Calculated properties

According to DFT (PBEsol), ZrNbF6 (space group Fm-3m) (remark: doubtful: the cells may be in different spin or electronic states, so their differences needn't come from the stated change; without LO-TO splitting) has a top zone-centre optical mode of 517 cm^-1.
According to DFT (PBEsol), Zr2AlSiGe (space group Imm2) has a minimum optical phonon frequency ω_min at the Γ point (imaginary modes negative) of 110.5 cm^-1.
According to mBEEF, WRu3C4 (space group R3m) has a DOS near E_F (about ±0.2 eV) of 0.436 states/eV per atom.
At the HSE06 hybrid DFT level, Y2GeS (space group I-42d) shows an electron band mass of 1.48 m_e.
According to r2SCAN meta-GGA, AgZnInS3 (space group Cm) has an avg. NN distance at the Zn site (4 neighbors) of 2.347 angstrom.
According to DFT (PBEsol), ordered ScTe0.5S0.5 (space group P63/mmc) (-3.6% (0001) biaxial strain) has a basal-plane resistivity due to electron-phonon scattering at 300 K of 16.24 μΩ·cm, a c-axis ρ_e-ph at 300 K of 24.60 μΩ·cm, an electron-phonon coupling constant λ of 0.109 and an average distance an electron travels between collisions at 300 K of 21.15 nm.
At the DFT (PBEsol) level, BaSrMg (space group F-43m) shows a bulk modulus of 13 GPa.
According to PBEsol+SOC, CoCu2In2 (space group P3m1) (at 16 GPa) has a net magnetic moment μ of 0.0 μB per atom.
According to DFT (PBEsol), Ta3VW2C3 (space group P3m1) has an atomic volume of 13 Å3/atom.
At the r2SCAN meta-GGA level, CsNaSeF6 (space group P312) shows a lattice constant a of 5.764 angstrom, a length of lattice vector c of 6.328 angstrom, a calculated density of 3.182 g/cm³, a mean NN distance of 2.105 angstrom, a min. Cs–1NN distance of 3.005 angstrom and a maximum distance from Cs to its first-shell neighbors of 3.005 angstrom.
At the PET-MAD-S 1.6 (machine-learned potential) level, Ga5N4Sb (space group R3m) shows a G_VRH of 39.20 GPa, an E_VRH of 103.8 GPa, an elastic constant C11 of 240.7 GPa, an elastic constant C12 of 94.40 GPa, an elastic constant C13 of 17.68 GPa and an elastic constant C33 of 174.0 GPa.
At the DFT (PBEsol) level, ordered Ga0.5Al0.5P (space group P-4m2) (under 1.5 GPa pressure) shows an atomic volume of 20 Å3/atom.
According to r2SCAN meta-GGA, RbLiTeF6 (space group P312) has a calculated density of 3.460 g/cm³, a mean NN distance of 2.144 angstrom, a lattice constant a of 5.497 angstrom, a length of lattice vector c of 6.125 angstrom and an avg. NN distance at the F site (2 neighbors) of 2.069 angstrom.
At the PET-OMAD-S (machine-learned potential) level, La2Pd2GeAs (space group P-6m2) (at 2 GPa) (remark: without LO-TO splitting) shows a top zone-centre optical mode of 211 cm^-1.
At the MACE-MPA-0+D3(BJ) (machine-learned potential) level, AgBO2 (space group C2/c) shows a minimum optical phonon frequency ω_min at the Γ point (imaginary modes negative) of 79.22 cm^-1.
At the SevenNet-0 (machine-learned potential) level, Ta5Pt2 (space group I4/mmm) (remark: without LO-TO splitting) shows a top zone-centre optical mode of 143 cm^-1.
According to PET-OMat-S (machine-learned potential), SrAl2C2 (space group P-3m1) (+0.8% (0001) biaxial strain) has an elastic strain energy of 1.567 meV per atom and a mean in-plane normal stress in the tension-positive convention of 2.118 GPa.
According to evGW@r²SCAN, LiCuIn2Se4 (space group I-42m) has a calculated band gap of 1.0 eV. In the lab, LiCuIn2Se4 (alloy, I-42d) shows a band gap of 1.5 eV.
According to r2SCAN meta-GGA, Mo2TiSi3 (space group Amm2) (uniaxially strained by +1.5% along [010]) has a minimum optical phonon frequency ω_min at the Γ point (imaginary modes negative) of 113.7 cm^-1.
At the DFT (PBEsol) level, Ti3TaGe2 (space group P-3m1) shows a calculated band gap of 0.0 eV.
At the DFT (PBEsol) level, Sr3As2 (space group P-3m1) (remark: doubtful) shows a static dielectric constant of 18.
According to DFT (PBEsol), MgNbCuNi (space group F-43m) (same cell size and shape as MgNbIrNi) has a net magnetic moment μ of 0.0 μB per atom.
According to MACE-MPA-0 (machine-learned potential), WRu2Cu (space group Cmcm) has an atomic volume of 14 Å3/atom.
At the GFN1-xTB (tight binding) level, ordered InAs0.8Sb0.2 (space group I-4m2) (remark: without LO-TO splitting) shows a top zone-centre optical mode of 233 cm^-1.
According to LDA (VWN), Ni2AgZn (space group P4/mmm) (under 6 GPa pressure) has a DOS near E_F (about ±0.2 eV) of 0.379 states/eV per atom and a ⟨v_F⟩ of 5.177 10⁵ m/s.
According to PET-OMAD-S+D3(BJ) (machine-learned potential), ordered Ga0.2Al0.8P (space group I-4) (+1.6% (001) biaxial strain) has an elastic strain energy of 3.636 meV per atom and a mean in-plane normal stress in the tension-positive convention of 1.829 GPa.
At the DFT (PBEsol) level, Zr5Ag (space group P4/mmm) (remark: without LO-TO splitting) shows a top zone-centre optical mode of 197 cm^-1.
At the DFT-LDA level, Zn3In2O6 (space group R3m) (+3% biaxial strain in the (0001) plane, other dimensions held) shows an elastic strain energy of 25.49 meV per atom and a mean in-plane normal stress in the tension-positive convention of 10.12 GPa.
According to r2SCAN meta-GGA, BaSrCa2Zn2Te6 (space group Amm2) has a static dielectric constant of 14.
According to SevenNet-l3i5 (machine-learned potential), ScAl2Si (space group I4/mmm) has an atomic volume of 17 Å3/atom.
According to rev-vdW-DF2, Hf2Ru (space group P-3m1) has a DOS near E_F (about ±0.2 eV) of 1.214 states/eV per atom.
According to r2SCAN meta-GGA, La2Sc3P4As (space group Imm2) (+1.6% (010) biaxial strain) has a minimum optical phonon frequency ω_min at the Γ point (imaginary modes negative) of 65.67 cm^-1.